DFT results

With PBE+D4, we obtain for the (11-20) As1 Ga1 In1 Sb1 surface in #156 (6.6 Å slab) an EA of 4.27 eV.
With HSE06@PBE, we obtain for the (11-20) surface of Mg2AsI in R3m (6.7 Å film) an EA of 3.34 eV.
With SCAN, we obtain for a neutral Te vacancy (site 1 of 5) in a sheet of Ge2Sb4Se3Te5 (28-atom cell) (remark: doubtful) an EA of 5.32 eV.
Calculations on the (111) facet of frankdicksonite (BaF2) (14.5 Å slab) with DFT (PBE) yield an EA of 1.13 eV.
With DFT-LDA, we obtain for a two-dimensional crystal of tungsten molybdenum selenide (WMoSe4) in #59 (1 layer thick) an EA of 4.03 eV.
With PBE+D3(BJ), we obtain for a sheet of Bi4Sb2Te9 in C2/m (1 layer) an EA of 4.28 eV.
With PBE+D4, we obtain for the (111) cubic SrF2 surface (16.6 Å slab) an EA of 1.24 eV.
Calculations on the (100) facet of cesium strontium bromide (CsSrBr3) in #62 (4.2 Å slab) with DFT (PBEsol) yield an EA of 2.34 eV.
Calculations on a sheet of In3AlGa2Se6 with HSE06@PBE (remark: doubtful) yield an EA of 3.77 eV.
Calculations on the (010) facet of indium gallium nitride (InGa2N3) in #8 (10.0 Å slab) with DFT (PBE) yield an EA of 4.45 eV.
With HSE06@PBE, we obtain for a thin film exposing the (010) face of indium gallium aluminum arsenide (InGaAlAs3) (~10 Å thick ({100} of the parent tetragonal lattice)) an EA of 3.90 eV.
With rSCAN, we obtain for a thin film exposing the (100) face of zirconium titanium oxide (ZrTiO4) (thickness ≈ 8 Å) an EA of 3.92 eV.
Calculations on the (010) surface of PdSeS in Pca21 (11.7 Å film) with r2SCAN meta-GGA yield an EA of 4.44 eV.
With DFT (PBEsol), we obtain for the (100) rutile GeO2 surface (13.3 Å slab) an EA of 6.32 eV.
Calculations on the (010) γ-TeO2 surface (10.2 Å slab) with DFT (PBEsol) yield an EA of 3.01 eV.
With rev-vdW-DF2, we obtain for the (110) surface of SnGe in F-43m (8.8 Å film, hydrogen-capped) an EA of 4.20 eV.
Calculations on the (11-20) Al1 Ga1 N1 P1 surface in #156 (3.5 Å slab) with WC yield an EA of 3.08 eV.
With DFT (PBE), we obtain for a two-dimensional crystal of platinum sulfide (PtS2) in #164 (layer count 2) an EA of 4.74 eV.
Calculations on the (0001) surface of Rh2O3 in R-3c (9.4 Å film) with WC yield an EA of 4.47 eV.
With DFT-LDA, we obtain for the (11-20) facet of cadmium mercury telluride (CdHgTe2) in #156 (4.6 Å slab) an EA of 3.80 eV.
With DFT (PBEsol), we obtain for the (11-20) Hg1 Se1 Te1 Zn1 surface in #160 (4.3 Å slab) an EA of 3.78 eV.
Calculations on the (100) Br2 Cl3 Na5 surface in #12 (18.2 Å slab) with DFT (PBEsol) yield an EA of 2.03 eV.
With PBE0@PBE, we obtain for a thin film exposing the (11-20) face of aluminum nitride (AlN) (roughly 8 Å in thickness, outermost Al sites occupied by In) an EA of 3.57 eV.
Experimentally, Ge1 S1 (Pnma) has an electron affinity of 4.11 eV (photoemission ionisation energy minus band gap). With DFT (PBEsol), we obtain for the (11-20) Ge1 S1 surface in #160 (9.4 Å slab) an EA of 4.03 eV.
Experimentally, the (110) surface of InAs (F-43m) has an electron affinity of 4.9 eV (single crystal, (110) face, photoelectric threshold minus gap). Calculations on the (110) zinc-blende InAs surface (6.6 Å slab) with HSE06+D3(BJ) yield an EA of 4.17 eV.
Calculations on the (010) surface of InGa3As3Sb in Cm (6.3 Å film) with DFT (PBEsol) yield an EA of 4.77 eV.
Calculations on a two-dimensional crystal of Ge4 Se1 Te3 with PW91 yield an EA of 3.43 eV.
Calculations on the (001) monoclinic InGaO3 surface in #12 (5.9 Å slab) with DFT (PBEsol) yield an EA of 5.87 eV.
With DFT (PBE), we obtain for the (001) facet of hafnium niobium oxide (HfNbO4) in #14 (10.6 Å slab) an EA of 3.55 eV.
Calculations on the (100) surface of HInO2 in Pmn21 (9.9 Å film) with HSE06@PBE yield an EA of 4.48 eV.
Calculations on the (10-10) Cd1 Hg3 S3 Se3 Zn2 surface in #157 (6.2 Å slab) with DFT (PBEsol) yield an EA of 4.23 eV.
Calculations on the (001) surface of Ga2Al2GeO8 in C2/m (22.9 Å film) with DFT (PBE) yield an EA of 5.20 eV.